According to B3LYP, tetragonal Al2InPAs2 (I-4m2) (biaxial ε_∥ = +0.75%, (001) plane) has a theoretical E_gap of 2.45 eV.
According to DFT-PBE, tetragonal PtS (P42/mmc) (-2.25% axial strain along [001] at fixed cross-section) has a theoretical E_gap of 0.55 eV. In the lab, unstrained PtS (P42/mmc) shows an optical gap of 0.8 eV (298 K).
At the mBJ level, ZB InP shows a theoretical E_gap of 1.62 eV. In experiments on it, the band gap is 1.35 eV (sphalerite, at Γ).
At the PBE0@PBE level, rhombohedral CdK4As2 (R-3m) shows a theoretical E_gap of 1.86 eV.
According to DFT-PBEsol, trigonal GaBPSb (P3m1) has a theoretical E_gap of 0.58 eV.
According to DFT-PBEsol, tetragonal ZnMgO2 (P4/mmm) has a theoretical E_gap of 1.58 eV. Experimentally, ZnMgO2 (alloy, P63mc) has a band gap of 4.5 eV (film).
At the HSEsol level, tetragonal GaScN2 (P-4m2) (keeping the ScAlN2 lattice) shows a theoretical E_gap of 3.30 eV.
According to DFT-PBE, hexagonal Ru2TaTi (P-6m2) has a theoretical E_gap of 0.00 eV.
According to PBE0@PBE, BeCdSSe (P3m1) has a theoretical E_gap of 2.68 eV.
According to DFT-PBE, rock salt CaTe (Fm-3m) has a theoretical E_gap of 1.55 eV. When it is measured, the optical gap is 4.1 eV.
According to GW (G₀W₀@PBE), half-Heusler CoTiSb has a theoretical E_gap of 1.44 eV.
According to GW (G₀W₀@PBE), trigonal AlCaSiH (P3m1) (-3% (0001) biaxial strain, out-of-plane dimension fixed) has a theoretical E_gap of 0.82 eV.
At the optB88-vdW level, tetragonal AlBN2 (P-4m2) (biaxial ε_∥ = -1%, (110) plane) shows a theoretical E_gap of 3.15 eV.
According to HSE06@PBE, InAl2P3 (I-4m2) has a theoretical E_gap of 2.25 eV.
According to PW91, rock-salt ScAs (Fm-3m) (at 2 GPa) has a theoretical E_gap of 0.00 eV. In experiments on ScAs (Fm-3m) at ambient pressure, the band gap is 0 eV (metallic, no gap).
At the GW (G₀W₀@PBEsol) level, CaF2 (Fm-3m) (+3% biaxial strain in the (001) plane) shows a theoretical E_gap of 10.18 eV. Measurements on unstrained CaF2 (Fm-3m) find a band gap of 11.8 eV (indirect).